{"formula": "beta-Cu₂HgI₄", "sg": "I-42m, No. 121", "case": "uniaxial strain ∥ [001]: +3%, transverse dimensions constant", "xc": "DFT-PBEsol", "computed minimum direct band gap [eV]": 0.566, "observed": "Cu2HgI4 (I-42m): band gap 1.96 eV (film, optical measurement)"}
{"formula": "Cd3 Hg3 S2 Se4", "sg": "P3m1, No. 156", "xc": "hybrid DFT (HSE06)", "computed minimum direct band gap [eV]": 0.468}
{"formula": "B2 Ge1 Mg1 O6", "sg": "R-3, No. 148", "case": "+3% isotropic strain within the (11-20) plane", "xc": "HISS+SOC", "computed minimum direct band gap [eV]": 7.415}
{"formula": "Cs1 S2 Sc1", "sg": "P6₃/mmc, No. 194", "xc": "r2SCANh", "computed minimum direct band gap [eV]": 3.596}
{"formula": "CaPbTi2O6", "sg": "Pmm2", "xc": "LC-ωPBE", "computed minimum direct band gap [eV]": 9.473}
{"formula": "Cl1 I1 Pb1", "sg": "Pnma, No. 62", "xc": "GW (G0W0@r2SCAN)", "computed minimum direct band gap [eV]": 3.710}
{"formula": "As1 Be2 P3 Sn2", "sg": "C2, No. 5", "xc": "mBJ", "computed minimum direct band gap [eV]": 1.611}
{"formula": "S1 Se3 Sn1 Zr1", "sg": "P3m1, No. 156", "case": "at 2 GPa", "xc": "RS-DDH", "computed minimum direct band gap [eV]": 1.574}
{"formula": "As1 P1 Zn1", "sg": "Cm, No. 8", "case": "fixed HgAsP cell", "xc": "vdW-DF3-opt2", "computed minimum direct band gap [eV]": 1.075}
{"formula": "Ag2 Hf1 Li1 Na1 S4", "sg": "P-42m, No. 111", "xc": "evGW0@r2SCAN", "computed minimum direct band gap [eV]": 3.954}
{"formula": "B1 N1", "sg": "R3m, No. 160", "xc": "PBE0+SOC", "computed minimum direct band gap [eV]": 9.767, "observed": "B1 N1 (hexagonal (layered), P63/mmc): smallest direct gap 6.42 eV (film, 300 K, photocurrent excitation spectroscopy)"}
{"formula": "Al1 Sb1 Se1 Si1", "sg": "P3m1, No. 156", "xc": "rev-vdW-DF2", "remark": "doubtful: two programs disagree under rev-vdW-DF2", "computed minimum direct band gap [eV]": 0.918}
{"formula": "Cs6 O1 Te2", "sg": "P-3m1, No. 164", "xc": "DFT (r2SCAN)", "computed minimum direct band gap [eV]": 2.199}
{"formula": "CuAsN2", "sg": "I-42d", "case": "on the lattice of CuPN2", "xc": "DFT-PBEsol", "computed minimum direct band gap [eV]": 0.686}
{"formula": "Pb5S2Se3", "sg": "R3m", "xc": "DFT-PBEsol", "computed minimum direct band gap [eV]": 1.076}
{"formula": "chalcopyrite AgGaTe₂", "case": "-3% isotropic strain within the (110) plane", "xc": "HLE17", "computed minimum direct band gap [eV]": 0.993, "observed": "unstrained AgGaTe2 (chalcopyrite, I-42d): band gap 1.32 eV (298 K, direct)"}
{"formula": "Al2O3", "sg": "R3m", "case": "on the lattice of Ga2O3", "xc": "DD-r2SCANH", "computed minimum direct band gap [eV]": 6.622, "observed": "unstrained Al2O3 (R-3c): band gap 8.8 eV"}
{"formula": "4H-SnS₂", "case": "under +5.4% shear between [0001] and [1-100]", "xc": "evGW0@r2SCAN", "computed minimum direct band gap [eV]": 2.876, "observed": "unstrained SnS2 (CdI2 type, P-3m1): smallest direct gap 2.88 eV (single crystal, forbidden direct transitions, optical absorption)"}
{"formula": "Mg1 S4 Sn5 Te2", "sg": "P3m1, No. 156", "xc": "DFT (LDA)", "remark": "doubtful: the gap is so narrow that the bands may be crossed or inverted", "computed minimum direct band gap [eV]": 0.627}
{"formula": "Ag3 P1 S4", "sg": "Pmn2₁, No. 31", "case": "biaxially strained by +1% in the (100) plane, cell otherwise fixed", "xc": "SCAN+rVV10", "computed minimum direct band gap [eV]": 1.344, "observed": "unstrained Ag3 P1 S4 (Pmn21): band gap 2.43 eV (powder, diffuse reflectance)"}
{"formula": "Ag1 Hf1 O5 P1", "sg": "C2/c, No. 15", "xc": "hybrid DFT (HSE06)", "computed minimum direct band gap [eV]": 4.688}
{"formula": "S6 Se1 Te1 Zn8", "sg": "R3m, No. 160", "xc": "HSEsol", "computed minimum direct band gap [eV]": 0.990}
{"formula": "Al3 Ga2 In1 Sb6", "sg": "P3m1, No. 156", "case": "+1% isotropic strain within the (11-20) plane", "xc": "r2SCAN+SOC", "remark": "doubtful: the gap is so narrow that the bands may be crossed or inverted", "computed minimum direct band gap [eV]": 0.121}
{"formula": "Cd2 Hg3 Mg1 Te6", "sg": "P3m1, No. 156", "xc": "hybrid DFT (HSE06)", "computed minimum direct band gap [eV]": 0.643}